Simulation summary

formula & symmetry & case & method & remark & result & measured \\
\hline
In3AlO6 & Cmc21 & - & DFT-r2SCAN & - & calculated direct band gap 1.313 eV & - \\
monoclinic ordered AlP$_{0.25}$As$_{0.25}$Sb$_{0.5}$ & Cm, monoclinic & +3% strain along the [001] axis, no transverse cell relaxation & RS-DDH & - & calculated direct band gap 1.525 eV & - \\
tetragonal OSr$_2$Te & P4/nmm, tetragonal & - & DFT-HSE06 & - & calculated direct band gap 2.840 eV; median optical excitation energy 6.486 eV & - \\
triclinic C$_{10}$H$_{10}$O$_4$S$_2$ & P$\bar{1}$, triclinic & pressurized to 4 GPa & HSE06+D3 & - & calculated direct band gap 3.943 eV; hole effective mass (harmonic mean over directions) 1.191 m_e & - \\
triclinic F$_2$GeH$_3$NOS & P$\bar{1}$, triclinic & pressurized to 0.5 GPa & HISS+SOC & - & calculated direct band gap 7.819 eV & - \\
trigonal C$_6$K$_2$N$_6$Pt & P$\bar{3}$1m, trigonal & - & evGW@r²SCAN & - & calculated direct band gap 10.35 eV & - \\
Ag3PO4 & P-43n & -1.6% uniaxial strain along [001] & sX-LDA & - & calculated direct band gap 1.981 eV; median optical excitation energy 10.18 eV & - \\
triclinic C$_{18}$H$_{10}$Se$_4$ & P$\bar{1}$, triclinic & constrained to the C$_{18}$H$_{10}$Te$_4$ lattice & B3PW91 & - & calculated direct band gap 1.308 eV & - \\
tetragonal O$_2$S$_3$Sb$_3$ & I4/mmm, tetragonal & -1.5% isotropic strain within the (001) plane & r²SCAN+D3(BJ) & doubtful: the gap is so narrow that the bands may be crossed or inverted & calculated direct band gap 0.113 eV & - \\
hexagonal At$_2$Sn & P6$_3$mc, hexagonal & - & RS-DDH & - & calculated direct band gap 1.558 eV & - \\
Pt2Ge2TeSe & P21 & -2% uniaxial strain along [010] & DFT-HSE06 & - & calculated direct band gap 1.076 eV; strain-induced change in total energy 5.928 meV per atom; uniaxial normal stress (compression negative) -4.933 GPa & - \\
tetragonal copper(I) tetrabromoaluminate & I$\bar{4}$, tetragonal & constrained to the CuGaBr$_4$ lattice & DFT-PBEsol & - & calculated direct band gap 2.381 eV & unstrained CuAlBr4 (P-42c): optical gap 4.39 eV (powder, diffuse reflectance onset) \\
triclinic C$_{12}$H$_{16}$Cl$_4$N$_2$O$_6$Pt & P$\bar{1}$, triclinic & - & HSE06+D3(BJ) & - & calculated direct band gap 2.627 eV & - \\
tetragonal PbSnTe$_2$ & P4/mmm, tetragonal & -0.75% isotropic strain within the (001) plane & TPSS & doubtful: the gap is so narrow that the bands may be crossed or inverted & calculated direct band gap 0.115 eV & - \\
B8 barium oxide & - & -2% isotropic strain within the (10$\bar{1}$0) plane & DFT-HSE06 & - & calculated direct band gap 3.802 eV; strain-induced change in total energy 7.526 meV per atom; mean in-plane stress σ$_∥$ (positive = tensile) -2.878 GPa & unstrained BaO (NaCl type, Fm-3m): smallest direct gap 3.98 eV (single crystal, 2 K, direct gap at X point) \\
tetragonal Ge$_2$O$_7$Sr$_3$ & I4/mmm, tetragonal & - & vdW-DF2 & - & calculated direct band gap 2.217 eV & - \\
triclinic C$_{18}$H$_{12}$BrN$_3$O$_3$ & P$\bar{1}$, triclinic & - & DD-PBE0+SOC & - & calculated direct band gap 4.248 eV & - \\
monoclinic Cu$_2$O$_3$S & P2$_1$/c, monoclinic & (010) plane strained biaxially by +1.6%, remaining dimensions unchanged & DFT-HSE06 & - & calculated direct band gap 3.465 eV; median optical excitation energy 8.458 eV & - \\
orthorhombic strontium pyrotantalate & Cmc2$_1$, orthorhombic & uniaxial strain ∥ [010]: -1.5% & DFT-HSE06 & - & calculated direct band gap 4.493 eV & unstrained Sr2Ta2O7 (Cmcm): band gap 4.5 eV \\
C2F3N & Cmc21 & at 3 GPa & GW (G0W0@HSE06) & - & calculated direct band gap 12.37 eV & - \\
trigonal ordered Sc$_{0.125}$Al$_{0.75}$Ga$_{0.125}$N & P3m1, trigonal & - & DFT-HSE06 & - & calculated direct band gap 4.372 eV & - \\
trigonal Cd$_2$Se$_3$Zn & P3m1, trigonal & constrained to the Cd$_2$ZnS$_3$ lattice & DFT-HSE06 & - & calculated direct band gap 1.937 eV & unstrained Cd2Se3Zn (alloy, P63mc): band gap 1.99 eV (295 K, photoluminescence) \\
rhombohedral potassium hexafluorobismuthate & R$\bar{3}$, rhombohedral & - & DFT-r2SCAN & - & calculated direct band gap 3.674 eV & - \\
tetragonal ordered Sc$_2$Si$_{0.5}$Ge$_{0.5}$O$_5$ & I$\bar{4}$m2, tetragonal & +1.5% shear, axes [110] and [001] & WC & - & calculated direct band gap 2.616 eV & - \\